Calculated properties

crystal	space group	system	experiment	theory	V/N [Å^3/atom]
trigonal CuFeSe2	P3m1, #156	biaxially strained by +1.5% in the (0001) plane	unstrained CuFeSe2 (P-42c): volume = 21.12 Å³/atom (diffraction)	GGA-PBE	21.9
Hf4VC5	R-3m	-	-	PET-OMAD-S (machine-learned potential)	11.5
InAl2P2As	P3m1	-	-	GGA-PBE	23.5
monoclinic In3Ga2AlP6	Cm, #8	uniaxial [100] strain of +1%	-	PET-MAD-S 1.6+D3(BJ) (machine-learned potential)	22.8
orthorhombic ordered Si0.5Sn0.5	Pmma, #51	biaxially strained by +0.75% in the (001) plane	-	PET-MAD-S 1.6 (machine-learned potential)	27.2
tetragonal NaLaTi2O6	P4/mmm, #123	-	-	PET-OMAD-S+D3(BJ) (machine-learned potential)	11.4
K2ZrWO6	P4/mmm	-	-	GGA-PBE	13.5
orthorhombic LiSbO2	Pmma, #51	-	-	GGA-PBE	14.2
tetragonal CeO2	I4_1/amd, #141	-	CeO2 (Fm-3m): volume = 13.18 Å³/atom (298 K, diffraction)	LDA	17.3
SrZrO3	R3m	-	SrZrO3 (Pnma): volume = 13.79 Å³/atom (diffraction)	SCAN	14.2
orthorhombic InSb	Pmmn, #59	biaxially strained by +0.5% in the (100) plane	unstrained InSb (F-43m): volume = 33.85 Å³/atom (diffraction)	GGA-PBE	29.1
monoclinic ordered AlP0.5As0.5	C2, #5	-	-	GGA-PBE	22.1
monoclinic GdGa3O6	Cm, #8	-	-	MACE-MPA-0+D3(BJ) (machine-learned potential)	12.3
trigonal ordered Ge0.5Si0.5O2	P321, #150	biaxially strained by +1% in the (0001) plane	-	rigid-ion Morse (force field)	18.5
half-Heusler LuNiBi	-	-	-	r²SCAN	21.5
tetragonal Pb2TiSnO6	P4/mmm, #123	-	-	GGA-PBEsol	12.8
trigonal TiNb3Al2C2	P3m1, #156	-	-	PET-MAD-S 1.6 (machine-learned potential)	14.3
orthorhombic ordered Hf0.75Ti0.25N	Cmmm, #65	-	-	MACE-MPA-0 (machine-learned potential)	11.2
Mn2Cu3	C2/m	-	-	GGA-PBEsol	11.9
anatase-type SnO2	-	-	SnO2 (P42/mnm): volume = 11.91 Å³/atom (diffraction)	GGA-PBE	14.6
rhombohedral Si4Ge5C	R3m, #160	-	-	GGA-PBEsol	19.5
tetragonal La2Mn9Ru5	I-42m, #121	-	-	GGA-PBE	16.2
ilmenite-type MnSnO3	-	uniaxial [1-100] strain of +0.75%	unstrained MnSnO3 (R-3): volume = 12.02 Å³/atom (diffraction)	PET-OMat-S (machine-learned potential)	12.6
orthorhombic MgZnSnO4	Imma, #74	biaxially strained by +1.6% in the (001) plane	-	GGA-PBEsol	11.5
TaNbN2	Cm	-3% biaxial strain in the (010) plane	-	PET-OMat-S (machine-learned potential)	12.9
trigonal BiGaSe2Te	P3m1, #156	-	-	LDA	25.1
monoclinic CSi2	C2/m, #12	-	-	MEAM (force field)	13.3
trigonal Mo2Co2NiSi4	P3m1, #156	-	-	MACE-MPA-0 (machine-learned potential)	13.9
cubic TlI	Fm-3m, #225	-	TlI (Pm-3m): volume = 36.99 Å³/atom (diffraction)	PET-OMat-S (machine-learned potential)	45.1
ZnAl2SnO6	P-3m1	-	-	PBE+D3(BJ)	11.3
PdNi3Ge2Si2	Pm	-	-	MACE-MPA-0 (machine-learned potential)	13.5
cubic KAlO2	-	-	KAlO2 (Pbca): volume = 14.35 Å³/atom (300 K, diffraction)	PET-MAD-S 1.6 (machine-learned potential)	15.9